First-principles data

rhombohedral CaSrF4 [R-3m, No. 166], (11-20)-oriented surface, 5.9-Å-thick slab by HSE06@PBE => calculated bandgap energy 7.29 eV
orthorhombic Nb2AsP [Imm2, No. 44], (010)-oriented surface, 3.4-Å-thick slab by DFT-PBEsol (remark: doubtful: the gap is so narrow that the bands may be crossed or inverted) => calculated bandgap energy 0.06 eV
monoclinic SnGeSi8C10 [Pm, No. 6] by GFN1-xTB (tight binding) => calculated bandgap energy 2.08 eV
HfO2 [P42/nmc] by DFT-r2SCAN => calculated bandgap energy 5.29 eV; vs measured: HfO2 (P21/c): band gap = 5.9 eV
rhombohedral Cd2HgZn2S5 [R3m, No. 160], (11-20)-oriented surface, 4.1-Å-thick slab by DFT-PBE => calculated bandgap energy 2.00 eV
Ru2FePb [Fm-3m], (110) surface, 4.4 Å film by DFT-PBE => calculated bandgap energy 0.00 eV
GaN, (110) film, about 8 Å thick, with Al for the outermost Ga by LAK => calculated bandgap energy 1.97 eV
Zr, (11-20) slab, thickness ≈ 8 Å, Nb substituted for the outermost Zr by DFT-PBEsol => calculated bandgap energy 0.00 eV